DFT results

formula	symmetry	case	method	remark	result	experimental value
HfZr$_{5}$N$_{6}$	C2/m	-	PET-MAD-S 1.6 (machine-learned potential)	without LO-TO splitting	highest-frequency Γ mode without LO–TO splitting 497 cm-1	-
aluminium antimonide	-	-	HSE06@PBE	-	computed band gap E$_{g}$ 1.78 eV	band gap = 1.6 eV
copper indium oxide	P3m1	-	SevenNet-0 (machine-learned potential)	-	volume per atom 14.2 Å³ per atom	CuInO2 (R-3m): volume = 13.60 Å³/atom (diffraction)
monoclinic disilver carbonate	-	+4.5% biaxial strain parallel to (100)	r2SCAN	-	frequency of the lowest Γ-point optical mode (negative values denote imaginary frequencies) 22.55 cm-1	-
anatase titanium(IV) oxide	I4$_{1}$/amd	ε_[110] = +0.5%, uniaxial	CHGNet 0.3.0 (machine-learned potential)	-	strain energy per atom 0.099 meV per atom; uniaxial tensile stress (negative in compression) 0.524 GPa	-
MnCu$_{5}$	P2/m	ε_[001] = +2.25%, uniaxial	r²SCAN+rVV10	-	D(E) averaged from about 0.2 eV below to about 0.2 eV above E$_{F}$ 0.372 states/eV per atom; electron spin polarization in an energy window around E$_{F}$ -22.56 %; maximum spin magnetic moment on a single atom 3.860 μB	-
bracewellite (HCrO$_{2}$)	-	-	PBE	-	magnetic moment 0.00 Bohr magnetons per atom	-
Ru$_{11}$Pt	Pmm2	-	r2SCAN	-	volume per atom 13.6 Å³ per atom	-